At the DFT (PBEsol) level, CdHgTe₂ [No. 8] shows a bulk modulus B of 42 GPa.

According to rVV10, WMoTe₄ [No. 187] has a bulk modulus B of 40 GPa.

According to DFT (PBE), TiTaAl₂ [No. 47] has a bulk modulus B of 137 GPa.

According to SevenNet-0 (machine-learned potential), Ce2CuS4 [I4/mmm] has a bulk modulus B of 85 GPa.

Measurements on Ge (phase not stated) find a bulk modulus of 77 GPa (powder, from equation-of-state fit, energy-dispersive X-ray diffraction). According to revPBE, 2H-germanium has a bulk modulus B of 62 GPa.

According to PET-OMAD-S+D3(BJ) (machine-learned potential), MgZnSe₂ [No. 160] has a bulk modulus B of 57 GPa.

According to DFT (LDA), Janus SnSSe [P3m1] has a bulk modulus B of 42 GPa.

At the PET-OMAD-S (machine-learned potential) level, IrSn2 [Fm-3m] shows a bulk modulus B of 120 GPa.

At the MACE-MPA-0 (machine-learned potential) level, Ag2CoSn [Pm] shows a bulk modulus B of 77 GPa.

When unstrained CoAl (Pm-3m) is measured, the bulk modulus is 162 GPa. At the MACE-MPA-0 (machine-learned potential) level, cobalt aluminide [No. 221] (using the IrAl cell parameters) shows a bulk modulus B of 71 GPa.

When Nb (Im-3m) is measured, the bulk modulus is 170.2 GPa (300 K). At the r²SCAN+rVV10 level, body-centered cubic niobium shows a bulk modulus B of 183 GPa.

At the MACE-MPA-0 (machine-learned potential) level, TlInI₂ [No. 123] shows a bulk modulus B of 17 GPa.

According to PET-OMat-S (machine-learned potential), AgZn [No. 221] (using the MnZn cell parameters) has a bulk modulus B of 207 GPa.

According to DFT (PBE), InGaAsBi [No. 25] (using the InGaAsSb cell parameters) has a bulk modulus B of 52 GPa.

According to PET-MAD-S 1.6 (machine-learned potential), HfTa2Nb2C5 [R-3m] has a bulk modulus B of 254 GPa.

At the PBE+D3(BJ) level, ReSSe [No. 187] shows a bulk modulus B of 36 GPa.

At the PET-MAD-S 1.6 (machine-learned potential) level, HfZrNbN₃ [No. 156] shows a bulk modulus B of 222 GPa.

At the PET-OMat-S (machine-learned potential) level, TlGaSSe [P4/mmm] shows a bulk modulus B of 51 GPa.

According to PET-MAD-S 1.6 (machine-learned potential), YNi2Si2 [I4/mmm] has a bulk modulus B of 133 GPa.

According to MACE-MPA-0 (machine-learned potential), L21 Ru₂FeSn has a bulk modulus B of 195 GPa.

According to DFT (r2SCAN), MgCdAl₄O₈ [No. 216] has a bulk modulus B of 202 GPa.

At the PET-OMAD-S (machine-learned potential) level, YInAl₂N₄ [No. 12] shows a bulk modulus B of 195 GPa.

When Pt (Fm-3m) is measured, the bulk modulus is 278 GPa (compressibility). According to DFT (r2SCAN), face-centered cubic platinum has a bulk modulus B of 273 GPa.

According to DFT (LDA), HgZnTe₂ [No. 160] has a bulk modulus B of 49 GPa.